Task: estimate the mBJ result for Mg3Zn3W2N8 in Pm.
Answer: theoretical band-gap energy 3.77 eV

Task: estimate the PBE+D3(BJ) result for tetradymite-type Sb2SeTe2 (+0.8% (0001) biaxial strain).
Answer: lowest optical-branch frequency at the BZ center (negative for an imaginary mode) 49.23 cm⁻¹

Q: What does DFT-PBE give for InGaAlAs3 in Imm2 (-1.5% (100) biaxial strain)?
A: The elastic strain energy is 4.881 meV/atom and the mean in-plane normal stress in the tension-positive convention is -1.957 GPa.

Q: What does MEAM (force field) give for Ni2Cu5 in R-3m (+1.2% (0001) biaxial strain)?
A: The mean atomic volume is 11.7 Å³ per atom.

Task: estimate the DFT-PBE result for InCl (indium(I) chloride) in Pm-3m.
Answer: mean atomic volume 28.5 Å³ per atom
As measured, InCl (P213) has a volume of 29.56 Å³/atom (diffraction).

Task: estimate the DFT-PBE result for Cr3Ge in Pm-3m.
Answer: density of states within about 0.2 eV of the Fermi energy 1.399 states/eV per atom

Task: estimate the LDA (VWN) result for HgIn2Te4 in I-4.
Answer: theoretical band-gap energy 0.46 eV
Experiment gives it a band gap of 0.86 eV (defect chalcopyrite, 298 K, structure assignment uncertain).

Task: estimate the PBE+D4 result for GaP (gallium(III) phosphide) in P6_3/mmc.
Answer: mean atomic volume 16.7 Å³ per atom
Experimentally, GaP (F-43m) has a volume of 20.24 Å³/atom (diffraction).

Task: estimate the B3LYP result for CuInSe2 (copper indium diselenide) in P3m1 (remark: doubtful: the k-mesh, or the interpolation on it, may be too coarse).
Answer: theoretical Eg^dir 0.443 eV
In experiments on CuInSe2 (chalcopyrite, I-42d), the band gap is 1.0 eV (direct).

Task: estimate the SevenNet-0+D3(BJ) (machine-learned potential) result for CdInAlO4 in R3m.
Answer: mean atomic volume 12.5 Å³ per atom

Task: estimate the HSE06@PBE result for hexagonal lanthanum oxysulfide (+2.4% [0001] uniaxial strain, lateral dimensions fixed).
Answer: theoretical Eg^dir 4.674 eV

Task: estimate the DFT-PBE result for ordered Mg0.5Cd0.5Se in P3m1 (remark: without LO-TO splitting).
Answer: maximum zone-center phonon frequency (no LO-TO splitting) 261 cm⁻¹